C6H6O7 (P2_12_12_1, no. 19) | TASK (remark: doubtful) | me* 9.02 m_e
Nb2Ge (I4/mcm, no. 140) | DFT (LDA) (remark: doubtful: it includes the strain energy of another functional's geometry) | formation energy from the elements -0.4 eV per atom
Co4Cu5 (I4/mmm, no. 139) | EAM (force field) | lowest ω_opt(Γ) (< 0 if imaginary) 153.5 cm^-1
RuIr4Ni5 (P3m1, no. 156) | PET-OMat-S (machine-learned potential) | bulk modulus B0 252 GPa
lithium rhenate(VII) (LiReO4) (I4_1cd, no. 110) | DFT-PBEsol (remark: without LO-TO splitting) | highest-frequency Γ mode without LO–TO splitting 1008 cm^-1
tetragonal SrHfO3 (I4/mcm), -0.75% uniaxial strain along [110] | SCAN+rVV10 | me* 0.61 m_e
Be2Hg3SSe4 (R3m, no. 160) | BEEF-vdW | calculated band gap 0.0 eV
ScTiPbN (P-6m2, no. 187) | hybrid DFT (HSE06) | calculated band gap 0.0 eV
Rb2Li2ZrS4 (C222) | PET-MAD-S 1.6+D3(BJ) (machine-learned potential) | formation energy from the elements -1.7 eV per atom
CsAuTeSe2 (C2/c, no. 15) | DFT (r2SCAN) (remark: without LO-TO splitting) | highest-frequency Γ mode without LO–TO splitting 229 cm^-1
C6Cl4Te6Ru2 (C2/m, no. 12), P = 2 GPa | rVV10 | V/N 27 A^3/atom
HgSnBi2 (Fm-3m) | PBEsol+D3 | electronic DOS in a window of about ±0.2 eV centered on the Fermi energy 0.665 states/eV per atom | ⟨vF⟩ 8.119 10⁵ m/s
yttrium orthotantalate (YTaO4) (P2_1, no. 4) | SevenNet-0+D3(BJ) (machine-learned potential) (remark: without LO-TO splitting) | highest-frequency Γ mode without LO–TO splitting 780 cm^-1; vs experiment: YTaO4 (C2/c): highest zone-centre phonon = 825 cm⁻¹ (powder, Raman at room temperature)
ordered Si0.3Ge0.7 (I-4m2, no. 119) | PET-OMat-S (machine-learned potential) (remark: without LO-TO splitting) | highest-frequency Γ mode without LO–TO splitting 454 cm^-1
La2Cr2CSi2 (I4/mmm, no. 139) | DFT (LDA) | formation energy from the elements -0.5 eV per atom
CaF2-type iron disilicide | vdW-DF-cx | electronic DOS in a window of about ±0.2 eV centered on the Fermi energy 0.876 states/eV per atom | ⟨vF⟩ 4.076 10⁵ m/s